Simulation summary

FeP₂O₆ (I-42m, tetragonal)
functional: DFT (r2SCAN)
V/N: 17.8 Å³ per atom
experiment: FeP2O6 (C2/c): volume 12.09 Å³/atom (295 K, diffraction)

francium cesium selenide (FrCsSe₂) (P-62m, hexagonal)
functional: hybrid DFT (HSE06)
theoretical min. direct gap: 1.98 eV

SBr2 (I-42d)
functional: rev-vdW-DF2
magnetic moment: 0.00 μB/atom

zirconium nickel zinc antimonide (ZrNi₂ZnSb₂) (P-4m2, tetragonal)
functional: DFT-PBE
theoretical VBM–CBM gap: 0.00 eV

rutile zinc fluoride (P4₂/mnm, tetragonal)
functional: DFT-PBE
crystal density: 4.69 g/cm^3
formation energy ΔEcp relative to the most competing phases: -2293 meV per atom
cohesive energy: 3.44 eV/atom
experiment: density 4.9 g/cm³ (tetragonal), cohesive energy 3.63 eV per atom (heats of formation)

Cs2Cr3S4 (Fmm2)
functional: DFT-PBE
theoretical min. direct gap: 0.40 eV

lithium zinc silicide (Li₇ZnSi) (P3m1, trigonal)
functional: DFT-PBE
theoretical VBM–CBM gap: 0.00 eV

CON₂S₂ (P-1, triclinic)
functional: r2SCAN+D4
theoretical min. direct gap: 2.14 eV